Calculations on alacranite (As8S9) (space group P2/c, #13) with DFT-HSE06 yield a calculated E_gap of 2.40 eV. With DFT-r2SCAN, we obtain for the (211) surface of CaZn3Pt4O12 (space group Im-3) (remark: may be polar) a surface energy per unit area of 1.51 J m⁻². Calculations on Cd4Te2SeS (space group I-42m, #121) with DFT-r2SCAN yield a density of 5.47 g cm⁻³, an energy relative to competing phases of 27 meV per atom and a cohesive energy of 2.44 eV/atom. With r2SCAN+rVV10, we obtain for (C6H16O2N2)(HI2O6)(IO3) (space group P21) a bulk modulus K of 26 GPa. With DFT-r2SCAN, we obtain for MgAlON (space group Pca2_1, #29) a net magnetic moment μ of 0.00 μ_B/atom. Calculations on delta-alumina trihydrate with r2SCAN+rVV10 yield a net magnetic moment μ of 0.00 μ_B/atom. With DFT-HSE06, we obtain for Na2ZnSn3 (space group Pmc2_1, #26) a calculated E_gap of 0.00 eV. With DFT-r2SCAN, we obtain for Cu2CoGeSe4 (space group I-4, #82) a calculated Eg (direct) of 0.73 eV. Calculations on the (01-15) facet of delafossite silver indium oxide with r2SCAN+rVV10 yield a surface energy per unit area of 1.19 J m⁻². Calculations on NpPuB4 (space group P6/mmm, #191) with DFT-r2SCAN yield a tensile strain at maximum stress of 32 % and an ideal tensile strength in the [001] direction of 33.87 GPa. Calculations on Ca2Zr3O8 (space group C2/m, #12) with DFT-r2SCAN yield a bulk modulus K of 122 GPa. With DFT-r2SCAN, we obtain for MnCoSi2 (space group P2_1, #4) a density of 6.35 g cm⁻³, an energy relative to competing phases of 51 meV per atom, a cohesive energy of 4.69 eV/atom and a total density of states (TDOS) at EF of 0.30 per eV per atom. With DFT-r2SCAN, we obtain for Sr2RhO4 (space group I4/mmm) a heat of formation of -2.21 eV/atom. With DFT-HSE06, we obtain for Zn3BeTe4 (space group P-43m, #215) a calculated Eg (direct) of 2.81 eV. With derived from diffusion Monte Carlo on cohesion (with LDA's fixed nodes) and from the RPA on formation and cohesion (on r2SCAN's orbitals), we obtain for Ca3P4 (space group Fdd2) an amount by which the random phase approximation underestimates the cohesive energy of 0.09 eV/atom. Calculations on Bi12GeO20 (space group I23, #197) with DFT-r2SCAN yield a bulk modulus K of 62 GPa. Experiment gives it a bulk modulus of 63 GPa (powder, synchrotron X-ray diffraction under pressure). Calculations on Y3Si (space group Pnma, #62) with DFT-r2SCAN (remark: the magnetic order is undecided) yield a net magnetic moment μ of 0.28 μ_B/atom. Calculations on YCoGa (space group Pnma, #62) with DFT-r2SCAN yield a density of 6.62 g cm⁻³, an energy relative to competing phases of 52 meV per atom, a cohesive energy of 4.35 eV/atom and a total density of states (TDOS) at EF of 0.59 per eV per atom. Calculations on AgSn2As3 (space group Cc, #9) with r2SCAN+rVV10 yield a density of 5.75 g cm⁻³, an energy relative to competing phases of 39 meV per atom, a cohesive energy of 3.22 eV/atom and a total density of states (TDOS) at EF of 0.01 per eV per atom. With r2SCAN+U+rVV10, we obtain for Sr2CuF6 (space group Cmce, #64) a bulk modulus K of 76 GPa. With DFT-r2SCAN, we obtain for the (11-20) facet of Co2Al (space group P-3m1, #164) a WF of 4.90 eV. Calculations on AgCdGaTe3 (space group Cc) with r2SCAN+rVV10 yield an atomic volume of 31.7 Å3/atom. With r2SCAN+U, we obtain for Ca6FeRh3O12 (space group R32, #155) a G-modulus of 65 GPa and a Young's modulus E of 168 GPa. With DFT-r2SCAN, we obtain for LaIr3Ge2 (space group P6/mmm, #191) a net magnetic moment μ of 0.00 μ_B/atom.